Within SevenNet-l3i5 (machine-learned potential), Ga<sub>2</sub>Au<sub>2</sub>Te<sub>3</sub>Se in C2 (-3.6% biaxial strain in the (001) plane, other dimensions held) is found to have a strain energy of 26.12 meV/atom and a ⟨σ<sub>∥</sub>⟩ (tension positive) of -4.127 GPa. Within HSE06, cobalt monoboride in Pnma (-3% biaxial strain in the (010) plane) is found to have an electronic DOS in a window of about ±0.2 eV centered on the Fermi energy of 0.036 states/eV per atom, a strain energy of 25.56 meV/atom and a ⟨σ<sub>∥</sub>⟩ (tension positive) of -19.19 GPa. aluminium niobate in F-43m was studied in HSE06 (remark: without LO-TO splitting), where its top zone-centre optical mode equals 1065 cm⁻¹. Ag<sub>2</sub>Ca in Imma (-3% biaxial strain in the (010) plane) was studied in BEEF-vdW, where its electronic DOS in a window of about ±0.2 eV centered on the Fermi energy equals 0.400 states/eV per atom, its strain energy equals 14.76 meV/atom and its ⟨σ<sub>∥</sub>⟩ (tension positive) equals -3.336 GPa. magnesium gallium selenide in R-3m was studied in M06-SX, where its calculated minimum direct band gap equals 1.647 eV. Experiment gives it a band gap of 2.2 eV (290 K, optical absorption). Within GGA-PBEsol, Li2Ga2Se3Te in C2 (remark: without LO-TO splitting) is found to have a top zone-centre optical mode of 343 cm⁻¹. Within r²SCAN+SOC, Nb<sub>4</sub>Ti<sub>4</sub>SeS<sub>3</sub> in I4mm (remark: doubtful: it includes the strain energy of another functional's geometry) is found to have a formation energy per atom of -0.99 eV/atom. Co<sub>8</sub>W in I4/mmm was studied in GAM, where its electronic DOS in a window of about ±0.2 eV centered on the Fermi energy equals 1.166 states/eV per atom, its degree of spin polarisation around E<sub>F</sub> equals -65.89 % and its largest atomic spin magnetic moment equals 1.512 Bohr magnetons. Ga<sub>2</sub>AgLiSe<sub>4</sub> in I-42m was studied in PET-OMAD-S+D3(BJ) (machine-learned potential), where its lowest zone-center optical phonon frequency (negative if imaginary) equals 45.22 cm⁻¹. Within HSE06, Ir<sub>4</sub>YMg in F-43m is found to have an atomic volume of 17.0 A^3/atom. InNaLi<sub>2</sub>I<sub>4</sub> in P2/m was studied in r²SCAN+SOC (remark: doubtful: it includes the strain energy of another functional's geometry), where its formation energy per atom equals -1.26 eV/atom. Within r²SCAN+D3(BJ)-ATM, AgLaSrSSe<sub>2</sub> in Cmcm is found to have an average electron effective mass of 0.80 m₀. ordered Ge<sub>0.5</sub>Sn<sub>2.5</sub>C in Pmm2 was studied in HSE06 (remark: without LO-TO splitting), where its top zone-centre optical mode equals 672 cm⁻¹. Within PET-OMAD-S (machine-learned potential), PbHfO<sub>4</sub> in Cmmm (remark: without LO-TO splitting) is found to have a top zone-centre optical mode of 696 cm⁻¹. Within rVV10, WTiV<sub>2</sub>S<sub>8</sub> in Pmm2 is found to have an atomic volume of 18.5 A^3/atom. Within GGA-PBEsol, ZnCuCa<sub>4</sub> in P4/mmm (on the lattice of Ca4AuZn) is found to have a calculated bandgap energy of 0.00 eV. Within EAM (force field), PdTiZr in I4mm (remark: doubtful: it relaxed to a cell whose proportions differ from the given one's by over 8%) is found to have an atomic volume of 18.9 A^3/atom. Within GGA-PBEsol, Mg<sub>5</sub>OSe<sub>4</sub> in Immm is found to have a lowest zone-center optical phonon frequency (negative if imaginary) of -220.9 cm⁻¹. Within HSE12s, CuPdLaCa in Amm2 is found to have a calculated bandgap energy of 0.00 eV. TiVCN in P4/nmm was studied in GGA-PBEsol, where its room-temperature resistivity equals 33.4 micro-ohm cm. Within PET-MAD-S 1.6 (machine-learned potential), Zn5S4Te in R3m is found to have an atomic volume of 21.3 A^3/atom. Al<sub>2</sub>Ru<sub>3</sub>Mo in P4/mmm was studied in r²SCAN+SOC, where its atomic volume equals 13.8 A^3/atom. TiNbSiC in P-3m1 was studied in GGA-PBEsol, where its bulk modulus equals 194 GPa. CsCl-type ruthenium aluminide (+1% biaxial strain in the (110) plane) was studied in vdW-DF-cx, where its atomic volume equals 13.6 A^3/atom. Experiment gives unstrained RuAl (Pm-3m) a volume of 13.39 Å³/atom (diffraction). VWC<sub>2</sub> in Pmm2 was studied in HSE06, where its lowest zone-center optical phonon frequency (negative if imaginary) equals 193.8 cm⁻¹. chalcopyrite magnesium germanium phosphide was studied in GGA-PBEsol, where its polycrystalline shear modulus in the Voigt-Reuss-Hill approximation equals 30.32 GPa, its modulus of elasticity (Hill average) equals 79.30 GPa, its C<sub>11</sub> equals 106.1 GPa, its C<sub>12</sub> equals 51.41 GPa, its C<sub>13</sub> equals 57.68 GPa and its C<sub>33</sub> equals 78.53 GPa. Bi<sub>2</sub>S<sub>2</sub>Te in C2/m was studied in rev-vdW-DF2, where its lowest zone-center optical phonon frequency (negative if imaginary) equals 46.46 cm⁻¹. CuV2O6 in P-1 (-1% uniaxial strain along [001]) was studied in HSE06, where its largest atomic spin magnetic moment equals 0.768 Bohr magnetons, its strain energy equals 0.271 meV/atom and its applied uniaxial stress (σ > 0 for tension) equals -0.574 GPa. Measurements on unstrained CuV2O6 (triclinic, P-1) find an ordered moment of 0.7 μB (for Cu, 0 K, powder neutron diffraction with NMR extrapolation). Within r²SCAN, Sn2Ge2S3Se in Cm (+2% biaxial strain in the (001) plane) (remark: doubtful: it relaxed to a cell whose proportions differ from the given one's by over 8%) is found to have a calculated minimum direct band gap of 0.469 eV. Within r²SCAN+D3(BJ), zircon-type ZrSiO<sub>4</sub> (remark: without LO-TO splitting) is found to have a top zone-centre optical mode of 1020 cm⁻¹. As measured, it has a highest zone-centre phonon of 1008 cm⁻¹ (zircon, tetragonal, Raman spectroscopy). Al<sub>2</sub>ZnNi<sub>5</sub> in Cmmm was studied in LDA, where its calculated bandgap energy equals 0.00 eV. Within GGA-PBEsol, Ti2Se3 in R-3c (-0.5% biaxial strain in the (0001) plane) is found to have a lowest zone-center optical phonon frequency (negative if imaginary) of 85.73 cm⁻¹.